Calculated properties

At the DD-PBE0 level, caesium bromide in P6_3/mmc shows a calculated band gap of 7.34 eV. When CsBr (Pm-3m) is measured, the band gap is 7.3 eV.

At the DFT (LDA) level, In2Te in P-3m1 shows a density of states within about 0.2 eV of the Fermi level of 0.349 states/eV per atom.

At the DFT-PBEsol level, perovskite LiNiH3 shows a volume of 6.6 Å³/atom.

According to DFT-PBEsol, ZrTaSi2 in Pmc2_1 has a transverse speed of sound in a polycrystal of 3.459 km/s and an elastic Debye temperature of 454.1 K.

At the DFT-r2SCAN level, Sr2PdCuN in P4/mmm shows a density of states within about 0.2 eV of the Fermi level of 0.196 states/eV per atom.

According to DFT-HSE06, PtCo2Si2 in P4/mbm has a calculated band gap of 0.00 eV.

According to SCAN+rVV10, Mg2CdHgSe4 in Pm (+1.5% biaxial strain in the (100) plane) has a calculated band gap of 1.08 eV.

At the DFT-r2SCAN level, CaCoF6 in R-3m (constrained to the BaCoF6 lattice) shows a lowest optical phonon at the zone centre (negative if imaginary) of -145.7 cm⁻¹.

According to rVV10, titanium trisulphide in P2_1/m has a volume of 19.1 Å³/atom. When TiS3 (P21/m) is measured, the volume is 18.12 Å³/atom (293 K, diffraction).

According to MACE-MPA-0 (machine-learned potential), Ti3Li in P4/mmm (remark: without LO-TO splitting) has a top optical phonon of 339 cm-1.

At the DFT-PBEsol level, Lu2PtAl3 in R-3m shows a phonon-limited resistivity at 300 K of 23.7 μΩ cm.

According to DFT-HSE06, LaY3Ag4Te8 in P1 has a mean distance from La to its 9 nearest neighbours of 3.374 Å.

At the DFT (LDA) level, manganese monogermanide in P6/mmm shows a density of states within about 0.2 eV of the Fermi level of 0.850 states/eV per atom, a spin polarisation near the Fermi level of 39.82 % and a largest spin moment on one atom of 1.582 μB. Measurements on MnGe (B20 cubic, P213) find an ordered moment of 1.83 μB (for Mn, 10 K, neutron powder diffraction).

At the PET-OMAD-S (machine-learned potential) level, VMo2P3 in R32 shows a bulk modulus of 206 GPa.

At the BLYP level, Pb4SnTe5 in R-3m (remark: doubtful: it includes the strain energy of another functional's geometry) shows an energy of formation of -0.39 eV/atom.

At the DFT-PBEsol level, CuAg2C3N3S3 in Cm (+1.2% biaxial strain in the (001) plane) shows a volume of 20.2 Å³/atom.

According to HISS, rhombohedral La2MnNiO6 has a net moment of 0.50 μB/atom. Measurements on La2MnNiO6 (B-site ordered monoclinic double perovskite, P21/c) find a saturation moment per atom of 0.425 μB (ceramic, 10 K, SQUID-VSM magnetometry).

At the PET-OMAD-S (machine-learned potential) level, TaW3 in Immm (biaxially strained by +2% in the (001) plane, cell otherwise fixed) (remark: without LO-TO splitting) shows a top optical phonon of 194 cm-1.

At the DFT-r2SCAN level, Hf2MoIn in P4/mmm (under an applied pressure of 2 GPa) shows a volume of 19.7 Å³/atom.

At the DFT-HSE06 level, Y2RhCdAl4 in Amm2 shows a calculated band gap of 0.00 eV.

At the DFT-PBEsol level, CoCu2In2 in P3m1 (under an applied pressure of 16 GPa) shows a lowest optical phonon at the zone centre (negative if imaginary) of 118.8 cm⁻¹.

At the DFT-PBEsol level, LaAuZnGa2 in I-4m2 (on the lattice of LaCuZnGa2) shows a density of states within about 0.2 eV of the Fermi level of 0.348 states/eV per atom.

At the r²SCAN+D3(BJ) level, Hf3ZrN2 in Amm2 shows a density of states within about 0.2 eV of the Fermi level of 0.386 states/eV per atom.

At the DFT-r2SCAN level, HfPdCuIn in F-43m ((110) biaxial strain, ε = +1.5%) (remark: without LO-TO splitting) shows a top optical phonon of 163 cm-1.

According to DFT-HSE06, NaAlPH in P6_3mc (under an applied pressure of 10 GPa) has a calculated smallest direct gap of 3.849 eV.

At the PET-OMat-S (machine-learned potential) level, BeCdZn2Te4 in P-4m2 shows an elastic constant C44 of 27.95 GPa, a Poisson's ratio (Hill average) of 0.284, a longitudinal speed of sound in a polycrystal of 3.657 km/s, a transverse speed of sound in a polycrystal of 2.008 km/s and an elastic Debye temperature of 216.2 K.

At the r²SCAN+SOC level, GaAlB2P4 in Pm shows a hole mass (harmonic mean over directions) of 0.299 m_e.

According to DFT-PBEsol, cesium bromodichloride in P6_3/mmc has a static permittivity of 5.5.

At the DFT-r2SCAN level, Cu2ZnPbSe4 in I-4 (under an applied pressure of 6 GPa) shows a change in volume of -7.966 %.

According to DFT-HSE06, Nb3W in Pm-3n has an energy of formation of 0.08 eV/atom.

According to DFT-HSE06, BeHg3S2Se2 in Fmm2 has a calculated smallest direct gap of 1.037 eV.

According to DFT-PBEsol, Y2Ru4Ge2AsP in Amm2 (remark: doubtful: it relaxed to a cell whose proportions differ from the given one's by over 8%) has a longitudinal speed of sound in a polycrystal of 5.741 km/s, a transverse speed of sound in a polycrystal of 3.187 km/s and an elastic Debye temperature of 413.1 K.